At the DFT (r2SCAN) level, substitutional Cd on the Lu site in Lu<sub>2</sub>Si<sub>2</sub>O<sub>7</sub> (lutetium disilicate) [C2/m, #12] (1 in 6) shows a calculated widest gap near the Fermi level of 4.827 eV and a calculated gap between filled and empty levels of 0.000 eV. Measurements on undoped Lu2Si2O7 (C2/m) find an optical gap of 7.15 eV (10 K, exciton peak in synchrotron VUV luminescence excitation). At the hybrid DFT (HSE06) level, neutral Ag on the Rh site in Zn<sub>3</sub>AgRh<sub>2</sub> [P4/mmm, #123] (24-atom cell) shows a density of states within about 0.4 eV of the Fermi level of 0.200 states/eV per atom.